Computed values

In the lab, LaScO3 (Pnma) shows a band gap of 6.0 eV (onset of optical conductivity). With hybrid DFT (HSE06), we obtain for LaScO3 [Imma] a theoretical band gap of 5.57 eV.

Calculations on In(SeO3)Cl [Pnma] with DD-r²SCANH with spin-orbit coupling yield a theoretical band gap of 5.52 eV.

With hybrid DFT (HSE06), we obtain for alpha-spodumene (LiAlSi2O6) a theoretical band gap of 7.54 eV.

With hybrid DFT (HSE06), we obtain for BeS2 [P-421m] a theoretical band gap of 3.52 eV.

Calculations on K2Mn2VO4(AsO4) [No. 146] with r²SCAN+U yield a theoretical band gap of 2.74 eV.

Calculations on SrAcGaTiO6 [No. 216] with PBE0 yield a theoretical band gap of 5.63 eV.

Calculations on ZnN2O2F4 [No. 14] with hybrid DFT (HSE06) yield a theoretical band gap of 3.46 eV.

With DFT (r2SCAN), we obtain for ScMn2 [No. 63] a theoretical band gap of 0.00 eV.

Calculations on Ta4OsSb4 [No. 87] with r²SCAN+rVV10 yield a theoretical band gap of 0.00 eV.

Calculations on NaLaZn2O4 [No. 14] with hybrid DFT (HSE06) yield a theoretical band gap of 3.74 eV.

Calculations on Li2Ga3AlAs2Te4 [No. 115] with DD-r²SCANH with spin-orbit coupling yield a theoretical band gap of 1.72 eV.

Calculations on Al3SbTe3 [No. 25] with hybrid DFT (HSE06) yield a theoretical band gap of 1.43 eV.